Task: estimate the DFT (PBEsol) result for a 2D sheet of WNbTe4 (tungsten niobium telluride) (biaxially strained in plane by +2%).
Answer: density of states within about 0.2 eV of the Fermi energy 0.682 states/eV per atom, strain-induced change in total energy 7.937 meV/atom and average in-plane stress σ_2D (+ tensile, − compressive) 1.679 N/m

Q: What does DFT (PBE) give for SrYIr4C4 (strontium yttrium iridium carbide) (F222, No. 22) (pressure: 4 GPa)?
A: The density of states within about 0.2 eV of the Fermi energy is 0.414 states/eV per atom.

Q: What does DFT (PBEsol) give for Sn2Ge2TeO (P4mm, No. 99)?
A: The density of states within about 0.2 eV of the Fermi energy is 0.554 states/eV per atom.

Q: What does DFT (PBEsol) give for cobalt (Fm-3m, No. 225)?
A: The density of states within about 0.2 eV of the Fermi energy is 1.099 states/eV per atom, the average band velocity magnitude at E_F is 3.852 10⁵ m/s, the spin polarization P close to the Fermi level is -71.90 % and the maximum site-projected spin moment is 1.654 Bohr magnetons.
When Co (cubic close-packed (fcc), nanocrystalline, Fm-3m) is measured, the ordered moment is 1.8 μB (film, 21.6 nm, for Co, 300 K, SQUID magnetometry).